At the revPBE level, Cr1 N6 Ta3 Zr2 (No. 156) shows a net magnetic moment μ of 0.20 Bohr magnetons per atom.

According to PBEsol, TiNb3O8 (Immm) (-2% biaxial strain in the (001) plane) has a density of electronic states g(E) within roughly 0.4 eV on either side of the Fermi level of 0.449 states/eV per atom, an E_strain of 16.37 meV atom⁻¹ and an average in-plane normal stress (+ tensile, − compressive) of -11.53 GPa.

According to PBE, ordered In₀.₅Ga₀.₅N (No. 156) (P = 4 GPa) has an a-axis length of 3.360 Å, a cell length c of 5.511 Å, a ρ_calc of 6.549 g cm⁻³, an average nearest-neighbor distance ⟨dNN⟩ of 1.999 Å, a minimum first-shell coordination distance d_min of In of 2.105 Å and a longest In bond length in the first coordination shell of 2.172 Å.

According to PBEsol, cubic perovskite SrNbO₃ (-3% strain applied along the [001] axis) has a mean atomic volume of 12.7 Å³ per atom. In experiments on unstrained SrNbO3 (Pnma), the volume is 13.07 Å³/atom (diffraction).

At the PBE level, a freestanding sheet of gallium monosulfide (both in-plane lattice constants changed by +1.2%) shows an E_vac − E_CBM of 4.15 eV.

At the SevenNet-l3i5 (machine-learned potential) level, zinc silicon nitride (No. 14) (ε_biax = -1% in the (001) plane) shows an E_strain of 2.121 meV atom⁻¹ and an average in-plane normal stress (+ tensile, − compressive) of -3.063 GPa.

At the PBEsol level, Mg2TiGeO6 (R3) (at 5 GPa) shows a mean atomic volume of 9.7 Å³ per atom.

At the PBEsol level, Mo2F5 (C2/c) (on the lattice of Cr2F5) (remark: doubtful) shows a largest local magnetic moment (spin contribution) of 2.009 Bohr magnetons.